Simulation summary

Q: What does PET-OMat-S (machine-learned potential) give for Ge1 Ni2 Si1 Ti2 in P21/m (2/2 superlattice)?
A: The elastic-constant Debye temperature T_D is 492.7 K.

Q: What does DFT (PBEsol) give for Mn2CoNiSi2 (manganese cobalt nickel silicide) in Pmc21 (1/1 superlattice)?
A: The E_f is -0.50 eV/atom.

Task: estimate the DFT (PBEsol) result for intermetallic Nb2Mo4Co3Ru3 in Pmm2 (2/2 superlattice).
Answer: ρ_calc 10.46 g cm⁻³, avg. NN distance r_NN 2.630 angstrom, lattice parameter along the a axis 2.761 angstrom, lattice parameter b 12.99 angstrom, lattice constant c 9.293 angstrom and mean separation ⟨d⟩ between ruthenium and its 12 closest neighbors 2.719 angstrom

Task: estimate the DFT-LDA result for HfZrTi2Te8 in P2/m (1 + 1 superlattice) (remark: doubtful: the k-mesh, or the interpolation on it, may be too coarse).
Answer: density of electronic states g(E) within roughly 0.4 eV on either side of the Fermi level 0.468 states/eV per atom

Q: What does HSE06 hybrid DFT give for BaZnO2 (barium zinc oxide) in R-3m?
A: The photon energy at which the absorption coefficient reaches 10 μm⁻¹ is 4.776 eV, the power reflection coefficient at 589 nm is 8.053 %, the 589 nm refractive index is 1.792, the k (589 nm) is 0.000, the 193 nm refractive index is 2.053 and the k (193 nm) is 0.540.

Q: What does optB88-vdW give for Ca2 Ge1 Pd4 Si2 Sn1 in P4mm (2/2 superlattice) (remark: doubtful: it includes the strain energy of another functional's geometry)?
A: The E_f is -0.62 eV/atom.

Q: What does WC give for intermetallic TiNb2Mo3 in Cmmm?
A: The calculated band gap E_g is 0.00 eV.

Q: What does PET-OMat-S (machine-learned potential) give for intermetallic Fe3Pt in Pmmn?
A: The E_f is -0.05 eV/atom.

Task: estimate the SCAN result for In4 Pb1 Sn1 Sr2 Zn2 in P4mm (1/1 superlattice) (remark: doubtful: the k-mesh, or the interpolation on it, may be too coarse).
Answer: density of electronic states g(E) within roughly 0.4 eV on either side of the Fermi level 0.273 states/eV per atom

Task: estimate the r2SCAN meta-GGA result for Ta6AgAu in P4/mmm (2 + 2 superlattice).
Answer: E_f 0.09 eV/atom

Q: What does r2SCAN meta-GGA give for Ca4AgAuN2 (calcium silver gold nitride) in C2/m (2/2 superlattice)?
A: The V/N is 20.0 Å3/atom.

Task: estimate the SCAN result for a nanosheet of Ag2 Br1 I1 (bilayer, parallel stacking, I above a hollow site).
Answer: calculated band gap E_g 1.57 eV

Task: estimate the DFT (PBEsol) result for Ir2GaGe (iridium gallium germanide) in Pmc21 (1/1 superlattice).
Answer: E_f -0.32 eV/atom

Task: estimate the MACE-MPA-0 (machine-learned potential) result for Co2 Ga2 Mn2 Ti1 Zr1 in P-4m2 (1/1 superlattice).
Answer: compression modulus 139 GPa

Q: What does DFT (PBEsol) give for HfMn2AsP in P4/mmm (1 + 1 superlattice)?
A: The calculated band gap E_g is 0.00 eV.

Q: What does DFT (PBEsol) give for intermetallic CuNi in P-6m2 (3/3 superlattice)?
A: The density of electronic states g(E) within roughly 0.4 eV on either side of the Fermi level is 1.016 states/eV per atom, the spin polarization ratio near the Fermi energy is -50.25 % and the largest local magnetic moment (spin contribution) is 0.648 Bohr magnetons.

Q: What does vdW-DF2 give for SnGeSi2C2 in I-4m2 (1 + 1 superlattice)?
A: The density of electronic states g(E) within roughly 0.4 eV on either side of the Fermi level is 0.299 states/eV per atom.

Q: What does DFT-LDA give for Mg2C3 (magnesium carbide) in C2/m?
A: The E_f is 0.27 eV/atom.
Experimentally, Mg2C3 (Pnnm) has a formation enthalpy of 79.5 kJ/mol (298 K).

Q: What does TM give for intermetallic CaLaGa4 in F-43m?
A: The calculated band gap E_g is 0.00 eV.

Q: What does DFT-LDA give for Rb2ZrBr6 (rubidium zirconium bromide) in Fm-3m?
A: The V/N is 29.5 Å3/atom.

Task: estimate the HSE06 hybrid DFT result for RbKO2 (rubidium potassium oxide) in Aem2 (1/1 superlattice).
Answer: photon energy at which the absorption coefficient reaches 10 μm⁻¹ 4.655 eV, power reflection coefficient at 589 nm 5.479 %, 589 nm refractive index 1.611, k (589 nm) 0.000, 193 nm refractive index 1.614 and k (193 nm) 0.126

Q: What does DFT (PBEsol) give for SrMgO4 (strontium magnesium oxide) in C2?
A: The calculated band gap E_g is 2.78 eV.

Q: What does rVV10 give for intermetallic CoAg2NiAl4 in Pmmm?
A: The density of electronic states g(E) within roughly 0.4 eV on either side of the Fermi level is 0.371 states/eV per atom, the spin polarization ratio near the Fermi energy is -10.49 % and the largest local magnetic moment (spin contribution) is 0.466 Bohr magnetons.

Task: estimate the TPSS result for intermetallic PdAu in Pm-3m (1/1 superlattice).
Answer: calculated band gap E_g 0.00 eV

Task: estimate the WC result for D023 ZrAl3 in I4/mmm.
Answer: density of electronic states g(E) within roughly 0.4 eV on either side of the Fermi level 0.273 states/eV per atom

Task: estimate the DFT (PBEsol) result for Ag2AlGaS4 (silver aluminum gallium sulfide) in P3m1 (3/3 superlattice).
Answer: directionally averaged hole effective mass (harmonic mean) 0.695 m_e

Task: estimate the r2SCAN+D3(BJ) result for NbSeSH in R3m (2 + 2 superlattice).
Answer: c44 13.92 GPa and ν (Hill average) 0.237

Task: estimate the HSE06+D3(BJ) result for Br1 Hf1 I5 Ti1 in Amm2 (2/2 superlattice) (remark: doubtful).
Answer: largest local magnetic moment (spin contribution) 1.082 Bohr magnetons

Q: What does DFT (PBEsol) give for As2 Ge2 K4 P1 Sb1 Sn2 in Cm (1/1 superlattice)?
A: The calculated band gap E_g is 0.22 eV.

Task: estimate the r2SCAN meta-GGA result for delafossite CuCoO2 in R-3m.
Answer: V/N 9.8 Å3/atom
Measurements on it find a volume of 10.05 Å³/atom (diffraction).

Q: What does SevenNet-l3i5 (machine-learned potential) give for intermetallic Ti2TaMoCu2 in P21/m (2/2 superlattice)?
A: The V/N is 15.3 Å3/atom.

Q: What does PET-OMAD-S (machine-learned potential) give for AgAlGaS3Br in Pm (2 + 2 superlattice)?
A: The V/N is 23.1 Å3/atom.